Experimentally, GaFe3 (Pm-3m) has a volume of 12.45 Å³/atom (diffraction). With OFR2, we obtain for L12 GaFe₃ a volume per atom of 11.7 Å^3/atom. Calculations on AlAu₃Sr₂Ge₄ [#115] (uniaxial strain ε = +1.6% along [001]) with DFT-r2SCAN yield a calculated band gap E_g of 0.00 eV.